{"compound": "SnTiS2Se2", "space_group": "P3m1, No. 156", "method": "rSCAN", "remark": "doubtful: it includes the strain energy of another functional's geometry", "formation energy from the elements [eV/atom]": -0.89}
{"compound": "Zn3CdMg2O6", "space_group": "C2, No. 5", "method": "GGA-PBE", "formation energy from the elements [eV/atom]": -1.73}
{"compound": "Ta2HfC3", "space_group": "P-3m1, No. 164", "method": "GGA-PBEsol", "formation energy from the elements [eV/atom]": -0.82}
{"compound": "Al2B3As3P2", "space_group": "Cm", "method": "LDA", "remark": "doubtful: it includes the strain energy of another functional's geometry", "formation energy from the elements [eV/atom]": -0.12}
{"compound": "TiHf2Se6", "space_group": "C2/m, No. 12", "method": "PBE+D3(BJ)", "formation energy from the elements [eV/atom]": -1.25}
{"compound": "ordered Ga0.5Al0.5P", "space_group": "P3m1, No. 156", "method": "r2SCAN+D4", "formation energy from the elements [eV/atom]": -0.62}
{"compound": "corundum-type Ga2O3", "experiment": "Ga2O3 (C2/m): formation enthalpy -259.9 kcal/mol (298 K)", "method": "GGA-PBEsol", "formation energy from the elements [eV/atom]": -1.93}
{"compound": "Bi3Sr2K5", "space_group": "I4/mmm, No. 139", "method": "PET-OMat-S (machine-learned potential)", "formation energy from the elements [eV/atom]": -0.53}
{"compound": "Bi2Pt", "space_group": "I4/mmm, No. 139", "method": "GGA-PBE", "formation energy from the elements [eV/atom]": -0.03}
{"compound": "rock-salt ScS", "space_group": "Fm-3m, No. 225", "experiment": "formation enthalpy -413 kJ/mol, or -2.14 eV/atom (powder, 298 K, mass-loss Knudsen effusion)", "method": "GGA-PBEsol", "formation energy from the elements [eV/atom]": -2.02}
{"compound": "SnSi5", "space_group": "Imm2, No. 44", "method": "PET-OMat-S (machine-learned potential)", "formation energy from the elements [eV/atom]": 0.07}
{"compound": "NbHfTiC3", "space_group": "P3m1, No. 156", "method": "GGA-PBE", "remark": "doubtful: it includes the strain energy of another functional's geometry", "formation energy from the elements [eV/atom]": -0.86}